First-principles data

Formula & Symmetry & Case & Theory & Remark & Result & experimental value \\
\hline
SiGe5Sb8 & Pm & - & PBEsol & - & ΔH_f 0.27 eV per atom & - \\
PCl3 & P6_3 & - & LDA & - & elastic constant C33 28.68 GPa; elastic constant C44 16.42 GPa; Poisson's ratio (Voigt–Reuss–Hill average) 0.323 & - \\
MoTiS4 & P-4m2 & - & PBEsol & - & electronic DOS in a window of about ±0.2 eV centered on the Fermi energy 0.575 states/eV per atom; spin polarisation near the Fermi level 38.20 %; highest spin moment of any atom 1.234 Bohr magnetons & - \\
Zn3S2Se & P3m1 & - & PET-OMAD-S (machine-learned potential) & - & ΔH_f -0.77 eV per atom & - \\
SiC & P-6m2 & +1% strain applied along the [1-100] axis & HSE06 & - & computed E_gap 2.49 eV & unstrained SiC (4H, P63mc): band gap = 3.1 eV (298 K) \\
W2MoGe3Si3 & I4mm & +2% biaxial strain in (001), no Poisson relaxation & revTPSS & - & strain energy E_s 17.66 meV atom⁻¹; mean in-plane stress σ_∥ (positive = tensile) 9.668 GPa & - \\
H2NbBiO6 & R-3 & - & HSE06@PBE & - & computed minimum direct band gap 2.765 eV & - \\
CdHgSeTe & P3m1 & under biaxial strain of -1% in the (0001) plane & SevenNet-l3i5 (machine-learned potential) & - & V/N 33.2 A^3/atom & - \\
6R-TaSe2 & - & R3m (form 2) before relaxation & PBE+D3(BJ) & - & electronic DOS in a window of about ±0.2 eV centered on the Fermi energy 0.598 states/eV per atom; isotropically averaged Drude plasma energy 3.394 eV; ab-plane unscreened plasma frequency 3.987 eV; Drude ħω_p (c-axis component) 1.663 eV; ρ × λ (directional average) 17.22 10⁻¹⁶ Ω m²; ρ_0λ within the basal plane 12.74 10⁻¹⁶ Ω m² & TaSe2 (P63/mmc): plasma energy = 0.746 eV (single crystal, along c, polarised reflectivity), plasma energy = 0.746 eV (along c, from the spectral weight below 2,000 cm⁻¹, by infrared reflectivity, on a single crystal) \\
GeSc2SeTe3 & Imm2 & - & AM05 & - & computed minimum direct band gap 0.346 eV & - \\
InAlO3 & R32 & - & PBE & - & modulus of rigidity (Hill average) 84.43 GPa; Young's modulus E in the Hill approximation 220.2 GPa; elastic constant C11 331.1 GPa; elastic constant C12 157.4 GPa; elastic constant C13 108.7 GPa & - \\
Al3PAs2 & Cmc2_1 & +3% strain applied along the [010] axis & rSCAN & - & m_e* 0.32 m0 & - \\
ErFeIn3Al & P-1 & - & PBE & 4f levels left out & computed gap between occupied and unoccupied bands at the sampled k-points (may overestimate the band gap, reported as 0 below 0.1 eV) 0.00 eV & - \\
Ta3NbAl8 & P3m1 & - & PBEsol & - & electronic DOS in a window of about ±0.4 eV centered on the Fermi energy 0.556 states/eV per atom & - \\
MgGeN2 & P3m1 & - & PBE & - & V/N 12.3 A^3/atom & - \\
In3GaO6 & R-3 & - & PBE & - & ΔH_f -1.59 eV per atom & - \\
Li2ScYS4 & C2/m & on the lattice of Li2ScBiS4 & PBEsol & doubtful & m_e* 0.55 m0 & - \\
Ba2FeNbO6 & P4/mmm & at 7.5 GPa & PBEsol & - & computed E_gap 0.00 eV & - \\
YTaO4 & P-4m2 & - & GW (G₀W₀@PBE) & - & computed minimum direct band gap 4.127 eV & YTaO4 (C2/c): optical gap = 5.0 eV (single crystal, absorption edge from Tauc plots of polarized transmittance) \\
Ni2InAs & Pmn2_1 & - & r2SCAN & - & electronic density of states at the Fermi level N(E_F) 0.336 states/eV per atom & - \\
VSn2S6 & P-3m1 & under biaxial strain of -2% in the (0001) plane & PBE+D3(BJ) & - & V/N 20.1 A^3/atom & - \\
alpha-Ga & - & - & PBEsol & without LO-TO splitting & maximum zone-center phonon frequency (no LO-TO splitting) 237 1/cm & highest zone-centre phonon = 246 cm⁻¹ (Raman scattering) \\
1T-NbSe2 & - & - & PBE+D3(BJ) & - & lattice parameter a 3.427 Å; c 6.107 Å; density 6.708 g/cm³; nearest-neighbor distance averaged over all atoms 2.597 Å; minimum first-shell coordination distance d_min of Nb 2.597 Å; longest Nb–neighbour distance in the first coordination sphere 2.597 Å & a = 3.53, c = 6.29 Å (CdI2 type, listed with 1050 C); NbSe2 (P63/mmc): density = 6.3 g/cm³ \\
Co2PtNi & Cmmm & - & revTPSS & - & electronic DOS in a window of about ±0.2 eV centered on the Fermi energy 0.924 states/eV per atom; Fermi velocity averaged over the Fermi surface 3.566 10⁵ m/s; spin polarisation near the Fermi level -65.81 %; highest spin moment of any atom 1.760 Bohr magnetons & - \\
HfSnSSe3 & P3m1 & - & r2SCAN+D3(BJ) & - & directionally averaged hole effective mass (harmonic mean) 0.297 m0 & - \\
ScYAl2O6 & P-3m1 & - & PBE & - & computed minimum direct band gap 4.122 eV & - \\
YLuAl2O6 & P-3m1 & +1.6% biaxial strain in (10-10), no Poisson relaxation & PBE & - & m_e* 0.37 m0 & - \\
CaSn3Se2S2 & P4/mmm & under biaxial strain of +2% in the (001) plane & PBEsol & - & V/N 25.7 A^3/atom & - \\
PtSeTe & P3m1 & under 1.5 GPa pressure & r2SCAN+rVV10 & - & V/N 22.0 A^3/atom & - \\
ZnNi3O4 & R-3m & under biaxial strain of +1% in the (0001) plane & PBEsol & - & perpendicular strain ε_⊥ along the (0001) normal -1.195 % & - \\
InGaS2 & - & isolated sheet & PBE & doubtful & EA 4.44 eV & - \\
VPtSe4 & - & isolated sheet & PBEsol & doubtful & electronic DOS in a window of about ±0.2 eV centered on the Fermi energy 0.372 states/eV per atom; spin polarisation near the Fermi level 63.66 % & - \\